GGA-PBEsol gives Sn5Si6 [C2/c] (at 8 GPa) an a-axis length of 8.790 Å, a b-axis length of 8.441 Å, a c-axis length of 11.59 Å, a volumetric mass density of 5.953 g cm⁻³, an average nearest-neighbor distance of 2.527 Å and a d_min(Sn–first shell) of 2.666 Å.
GGA-PBEsol predicts that B27 FeB (under biaxial strain of -0.8% in the (001) plane) has an a-axis length of 5.314 Å, a b-axis length of 2.915 Å, a c-axis length of 3.995 Å, a volumetric mass density of 7.153 g cm⁻³, an average nearest-neighbor distance of 1.948 Å and a d_min(B–first shell) of 1.784 Å. In the lab, FeB (Pnma) shows a = 5.505 Å (powder XRD, on the paper's own axes). In the lab, unstrained FeB (Pnma) shows a density of 6.75 g/cm³.
GGA-PBE gives BaCaOSe [P4/mmm, no. 123] (at p = 1.5 GPa) an a-axis length of 3.971 Å, a c-axis length of 6.299 Å, a volumetric mass density of 4.553 g cm⁻³, an average nearest-neighbor distance of 2.808 Å, a d_min(Ca–first shell) of 2.808 Å and a longest Ca bond length in the first coordination shell of 3.150 Å.
GGA-PBEsol gives LaCuS2 [P2_1/c, no. 14] an a-axis length of 6.493 Å, a b-axis length of 7.226 Å, a c-axis length of 6.820 Å, a volumetric mass density of 5.587 g cm⁻³, an average nearest-neighbor distance of 2.442 Å and a lattice angle β of the conventional cell of 97.89 deg. Experimentally, LaCuS2 (P21/c) has a = 6.619, b = 7.31, c = 6.926 Å (diffraction, on the paper's own axes) and a density of 5.29 g/cm³ (monoclinic, single crystal, directly measured density).
GGA-PBEsol gives Ti2FeSeS2 [C2, no. 5] an a-axis length of 7.231 Å, a b-axis length of 5.641 Å, a c-axis length of 4.540 Å, a volumetric mass density of 5.515 g cm⁻³, an average nearest-neighbor distance of 2.418 Å and a lattice angle β of the conventional cell of 106.6 deg.
GGA-PBE gives Co2Cu2AlGaAs2 [Pm, no. 6] (under biaxial strain of -1.2% in the (100) plane) an a-axis length of 5.854 Å, a b-axis length of 3.304 Å, a c-axis length of 5.786 Å, a volumetric mass density of 7.293 g cm⁻³, an average nearest-neighbor distance of 2.351 Å and a d_min(Ga–first shell) of 2.395 Å.
GGA-PBEsol gives AuCuAl4 [Cccm, no. 66] an a-axis length of 5.035 Å, a b-axis length of 8.745 Å, a c-axis length of 8.628 Å, a volumetric mass density of 6.443 g cm⁻³, an average nearest-neighbor distance of 2.587 Å and a d_min(Cu–first shell) of 2.517 Å.
GGA-PBE gives ordered Zn0.25Cd0.75O [P-43m, no. 215] (under biaxial strain of +1% in the (111) plane) an a-axis length of 5.027 Å, a volumetric mass density of 6.102 g cm⁻³, an average nearest-neighbor distance of 2.099 Å, a d_min(Zn–first shell) of 2.018 Å, a longest Zn bond length in the first coordination shell of 2.022 Å and a lattice strain perpendicular to the (111) planes of -1.016 %.
GGA-PBEsol predicts that Ba2BiNbO6 [P4/mmm, no. 123] has an a-axis length of 4.279 Å, a c-axis length of 8.547 Å, a volumetric mass density of 7.135 g cm⁻³ and an average nearest-neighbor distance of 2.246 Å.
GGA-PBEsol predicts that ordered NbAs0.5P0.5 [Imm2, no. 44] (under biaxial strain of +2% in the (100) plane) has an a-axis length of 3.299 Å, a b-axis length of 3.471 Å, a c-axis length of 11.68 Å, a volumetric mass density of 7.247 g cm⁻³, an average nearest-neighbor distance of 2.555 Å and a d_min(As–first shell) of 2.604 Å.
GGA-PBEsol gives Hf4CN3 [Cmmm, no. 65] an a-axis length of 6.421 Å, a b-axis length of 9.069 Å, a c-axis length of 3.206 Å, a volumetric mass density of 13.66 g cm⁻³ and an average nearest-neighbor distance of 2.259 Å.
GGA-PBEsol gives thortveitite-type In2Ge2O7 ([001] axis strained uniaxially by -1.2%) an a-axis length of 6.674 Å, a b-axis length of 8.914 Å, a c-axis length of 4.901 Å, a volumetric mass density of 5.670 g cm⁻³, an average nearest-neighbor distance of 1.822 Å and a d_min(In–first shell) of 2.126 Å. In experiments on In2Ge2O7 (C2/m), a = 6.647, b = 8.773, c = 4.918 Å (300 K, X-ray diffraction, on the paper's own axes).
GGA-PBE predicts that ordered Sn0.375Si0.125Ge0.5 [P3m1, no. 156] ([0001] axis strained uniaxially by +3%) has an a-axis length of 4.231 Å, a c-axis length of 14.63 Å, a volumetric mass density of 4.942 g cm⁻³, an average nearest-neighbor distance of 2.609 Å, a d_min(Sn–first shell) of 2.648 Å and a longest Sn bond length in the first coordination shell of 2.793 Å.
PBE+D3(BJ) gives Hf2Ta2TiSe10 [P3m1, no. 156] (under biaxial strain of +0.5% in the (0001) plane) an a-axis length of 3.576 Å, a c-axis length of 30.18 Å, a volumetric mass density of 7.735 g cm⁻³, an average nearest-neighbor distance of 2.616 Å, a d_min(Ta–first shell) of 2.618 Å and a longest Ta bond length in the first coordination shell of 2.620 Å.
GGA-PBE gives Dy6Fe6As12P5 [I-43m] an a-axis length of 10.34 Å.
GGA-PBEsol gives ordered Si0.5Ge2.5N4 [I-4, no. 82] (under biaxial strain of +1.5% in the (001) plane) an a-axis length of 6.899 Å, a c-axis length of 6.627 Å, a volumetric mass density of 5.299 g cm⁻³, an average nearest-neighbor distance of 1.820 Å, a d_min(Ge–first shell) of 1.847 Å and a longest Ge bond length in the first coordination shell of 1.883 Å.
GGA-PBEsol predicts that Pb3S2Se [P-3m1, no. 164] (under biaxial strain of -3% in the (0001) plane) has an a-axis length of 4.092 Å, a c-axis length of 21.36 Å, a volumetric mass density of 8.200 g cm⁻³, an average nearest-neighbor distance of 2.951 Å, a d_min(S–first shell) of 2.930 Å and a longest S bond length in the first coordination shell of 2.933 Å.
r2SCAN meta-GGA predicts that TiMo3CN3 [P3m1, no. 156] (under biaxial strain of +1.6% in the (0001) plane) has an a-axis length of 2.922 Å, a c-axis length of 11.13 Å, a volumetric mass density of 7.864 g cm⁻³, an average nearest-neighbor distance of 2.169 Å, a d_min(Mo–first shell) of 2.152 Å and a longest Mo bond length in the first coordination shell of 2.257 Å.
GGA-PBEsol predicts that HfTiB2 [Pmc21] has an a-axis length of 3.120 Å, a b-axis length of 4.733 Å, a c-axis length of 6.277 Å, a volumetric mass density of 8.886 g cm⁻³, an average nearest-neighbor distance of 2.116 Å and a d_min(B–first shell) of 1.835 Å.
GGA-PBE predicts that Si2CO6 [C222, no. 21] has an a-axis length of 4.937 Å, a b-axis length of 8.202 Å, a c-axis length of 5.298 Å, a volumetric mass density of 2.541 g cm⁻³ and an average nearest-neighbor distance of 1.493 Å.
r2SCAN meta-GGA predicts that Ga4Cl7 [R-3m, no. 166] (at p = 4 GPa) has an a-axis length of 6.584 Å, a c-axis length of 40.24 Å, a volumetric mass density of 3.475 g cm⁻³, an average nearest-neighbor distance of 2.377 Å, a d_min(Cl–first shell) of 2.151 Å and a longest Cl bond length in the first coordination shell of 2.334 Å.
GGA-PBE gives Co4GeTi [P-6m2] (at 20 GPa) an a-axis length of 3.940 Å, a c-axis length of 4.832 Å, a volumetric mass density of 9.106 g cm⁻³, an average nearest-neighbor distance of 2.321 Å, a d_min(Ge–first shell) of 2.275 Å and a longest Ge bond length in the first coordination shell of 2.575 Å.
GGA-PBEsol predicts that GaAlO3 [R3c, no. 161] ([0001] axis strained uniaxially by +2.4%) has an a-axis length of 4.867 Å, a c-axis length of 13.52 Å, a volumetric mass density of 5.198 g cm⁻³, an average nearest-neighbor distance of 1.891 Å, a d_min(Al–first shell) of 1.884 Å and a longest Al bond length in the first coordination shell of 1.982 Å.
GGA-PBEsol gives SnGe2Te3 [P-3m1, no. 164] (under biaxial strain of +2% in the (0001) plane) an a-axis length of 4.337 Å, a c-axis length of 10.27 Å, a volumetric mass density of 6.420 g cm⁻³, an average nearest-neighbor distance of 3.010 Å, a d_min(Sn–first shell) of 3.130 Å and a longest Sn bond length in the first coordination shell of 3.130 Å.